Computed values

SevenNet-l3i5 (machine-learned potential) gives SnCaZn<sub>2</sub>Hf<sub>4</sub>O<sub>12</sub> (space group Immm) a formation enthalpy of -2.75 eV atom⁻¹. PET-OMAD-S (machine-learned potential) predicts that Ge5Si2C (space group P3m1) has a formation enthalpy of 0.27 eV atom⁻¹. PET-MAD-S 1.6 (machine-learned potential) gives HfZr<sub>2</sub>TiN<sub>4</sub> (hafnium zirconium titanium nitride) (space group Cmmm) a formation enthalpy of -1.93 eV atom⁻¹. DFT (PBEsol) predicts that Ru<sub>2</sub>Ni<sub>2</sub>SnGeSi<sub>2</sub> (space group Pm) (remark: doubtful: it includes the strain energy of another functional's geometry) has a formation enthalpy of -0.38 eV atom⁻¹. Measurements on PtSi (Pnma) find a formation enthalpy of -120 kJ/mol (298.15 K). RPBE gives MnP-type PtSi (remark: doubtful: it includes the strain energy of another functional's geometry) a formation enthalpy of -0.59 eV atom⁻¹. PET-MAD-S 1.6+D3(BJ) (machine-learned potential) predicts that Cs<sub>2</sub>TiBrCl<sub>5</sub> (space group I4mm) has a formation enthalpy of -2.18 eV atom⁻¹. MACE-MPA-0 (machine-learned potential) predicts that a freestanding sheet of In<sub>4</sub>Ga<sub>4</sub>Se<sub>5</sub>S<sub>3</sub> has a formation enthalpy of -0.57 eV atom⁻¹. r2SCAN meta-GGA predicts that Pt<sub>3</sub>NiSi<sub>4</sub> (platinum nickel silicide) (space group Cm) has a formation enthalpy of -0.64 eV atom⁻¹. DFT (PBE) gives HfTiSi<sub>2</sub> (hafnium titanium silicide) (space group P2<sub>1</sub>/m) a formation enthalpy of -0.77 eV atom⁻¹. DFT (PBEsol) gives LaNi<sub>2</sub>Si (lanthanum nickel silicide) (space group R-3m) a formation enthalpy of -0.69 eV atom⁻¹. DFT (PBEsol) gives Sn<sub>3</sub>GeSi<sub>8</sub> (space group Cm) a formation enthalpy of 0.12 eV atom⁻¹. MACE-MPA-0 (machine-learned potential) gives Ru7Rh3 (space group P3m1) a formation enthalpy of 0.00 eV atom⁻¹. optB86b-vdW gives a freestanding sheet of W<sub>4</sub>SeTe<sub>7</sub> (space group Pm) (1L) (remark: doubtful: it includes the strain energy of another functional's geometry) a formation enthalpy of -0.06 eV atom⁻¹. DFT (PBEsol) predicts that ZrWC<sub>2</sub> (zirconium tungsten carbide) (space group P-6m2) has a formation enthalpy of -0.15 eV atom⁻¹. DFT (PBE) predicts that CdHgZn<sub>6</sub>Se<sub>8</sub> (cadmium mercury zinc selenide) (space group Cm) has a formation enthalpy of -0.61 eV atom⁻¹. MACE-MPA-0 (machine-learned potential) predicts that NiZnAl2 (space group P21/m) has a formation enthalpy of -0.25 eV atom⁻¹.